Q: What does SevenNet-0 (machine-learned potential) give for In2GaAl3P6 (space group P31m)?
A: The K0 is 75 GPa.

Task: estimate the PBEsol result for the (11-20) surface of InY2AlN4 (space group P3m1) (3.6 Å film).
Answer: mean nearest-neighbour (NN) spacing 1.990 Å, film thickness t from the outermost nuclear positions 2.106 Å and shortest nearest-neighbor distance 1.812 Å

Task: estimate the LDA result for I substituting for Te (site 3 of 4) in Mo4SSe3Te4 (space group P3m1) (1 in 12) (remark: doubtful).
Answer: total spin magnetic moment of the cell 0.000 μB and maximum local spin moment 0.000 μB

Q: What does HSE06@PBE give for a neutral selenium vacancy in a sheet of ordered AlTe0.5Se0.5 (36-atom cell) (remark: doubtful)?
A: The valence band maximum below the vacuum level is 5.56 eV.

Task: estimate the MACE-MPA-0 (machine-learned potential) result for the (11-20) surface of BaSrPI (space group R3m) (6.9 Å film).
Answer: surface energy 0.55 J m-2

Q: What does MACE-MPA-0 (machine-learned potential) give for ordered In0.625Ga0.375N (space group P-4)?
A: The formation enthalpy is -0.15 eV per atom.

Task: estimate the PBEsol result for AlP (aluminum phosphide) (space group Cmc21).
Answer: volume per atom 20.5 A^3/atom

Task: estimate the PBEsol result for Ga5AsSb4 (space group Cm).
Answer: K0 54 GPa

Q: What does PBEsol give for a BaSnS2(010) slab (space group P21/c) (6.0 Å film)?
A: The surface energy is 0.23 J m-2.

Task: estimate the LDA result for an atomically thin sheet of HfVSe4 (space group P2/m) (2 layers).
Answer: work function 5.55 eV

Q: What does PBEsol give for an ordered AlAs0.8Sb0.2(11-20) slab (space group R3m) (8.2 Å film)?
A: The valence band maximum below the vacuum level is 5.19 eV.

Q: What does LDA give for the (11-20) surface of GaAlSb2 (space group R3m) (8.6 Å film)?
A: The surface energy is 0.67 J m-2.

Q: What does r²SCAN give for an In2AlP3(11-20) slab (space group P3m1) (8.1 Å film) (remark: doubtful: it includes the strain energy of another functional's geometry)?
A: The surface energy is 0.76 J m-2.

Task: estimate the PBE result for TiCoNiSi6 (space group P3m1).
Answer: K0 143 GPa

Task: estimate the PBEsol result for an AuPS4(100) slab (space group I-4) (16.4 Å film) (remark: doubtful: it includes the strain energy of another functional's geometry).
Answer: surface energy -0.13 J m-2

Q: What does MACE-MPA-0 (machine-learned potential) give for beta-gallium oxide (space group C2/m)?
A: The volume per atom is 10.9 A^3/atom.
Experimentally, it has a volume of 10.44 Å³/atom (273 K, diffraction).